First-principles data

| formula | space group | case | experiment | functional | remark | result |
|---|---|---|---|---|---|---|
| ordered Sc$_{0.5}$Al$_{0.5}$N | Pmc2$_1$, #26 | -0.75% uniaxial strain parallel to [010] | - | PBEsol | doubtful | b-axis length 6.056 angstrom; c lattice constant 4.567 angstrom; average lateral strain 0.534 % |
| V$_2$O$_5$ (divanadium pentoxide) | P$\bar{1}$, #2 | P = 6 GPa | V2O5 (rhombic, Pmmn) at ambient pressure: density = 3.357 g/cm³ (291 K) | r2SCAN | - | b-axis length 6.032 angstrom; c lattice constant 7.041 angstrom; density 3.727 g/cc; mean distance to the closest neighbouring atom 1.683 angstrom; d$_{min}$(O–first shell) 1.582 angstrom; d$_{max}$ from O to its first coordination shell 2.017 angstrom |
| BiNbO$_4$ (bismuth orthoniobate) | C2, #5 | - | - | HSE06 | doubtful: two programs disagree under PBEsol | b-axis length 5.667 angstrom |
| Sb$_2$SO$_6$ | C2/c, #15 | - | - | r2SCAN | doubtful: two programs disagree under PBEsol | b-axis length 4.716 angstrom; c lattice constant 8.863 angstrom; angle β between the conventional lattice vectors a and c 112.1 degrees; mean Sb-site bond distance (CN = 8) 2.634 angstrom |
| AlGaYAs$_3$ | C222$_1$, #20 | - | - | HSE06 | doubtful: two programs disagree under PBEsol | b-axis length 17.51 angstrom |
| TeO2 | P212121 | - | a = 4.351, b = 4.898, c = 8.576 Å (diffraction, on the paper's own axes) | r2SCAN | doubtful: two programs disagree under PBEsol | b-axis length 4.871 angstrom |
| Cu$_2$SiO$_3$ | Cmc2$_1$, #36 | (100) biaxial strain, ε = +1.6% | - | rVV10 | - | b-axis length 6.502 angstrom; c lattice constant 5.405 angstrom; density 4.194 g/cc; mean distance to the closest neighbouring atom 1.741 angstrom; d$_{min}$(Cu–first shell) 1.917 angstrom; d$_{max}$ from Cu to its first coordination shell 1.917 angstrom |
| AgC2S2O6F6 | P-1 | - | a = 4.912, b = 5.114, c = 11.033 Å (on the paper's own axes) | r2SCAN+D3(BJ) | doubtful: two programs disagree under rVV10 | b-axis length 5.040 angstrom |
| H$_2$HgF$_4$ | C2/m, #12 | - | - | HSE06+D3 | doubtful: two programs disagree under rVV10 | b-axis length 4.478 angstrom; d$_{min}$(Hg–first shell) 2.119 angstrom; d$_{max}$ from Hg to its first coordination shell 2.119 angstrom |
| KAuO$_2$ (potassium aurate(III)) | C2/m, #12 | - | - | HSE06 | doubtful: two programs disagree under PBEsol | b-axis length 3.051 angstrom |
| Pb2HgSeS2 | C2/c | - | - | PBEsol | doubtful | b-axis length 12.55 angstrom |
| Ba2PtAu | Amm2 | at 6 GPa | - | r2SCAN | doubtful: two programs disagree under PBEsol | b-axis length 4.249 angstrom; d$_{max}$ from Pt to its first coordination shell 3.316 angstrom |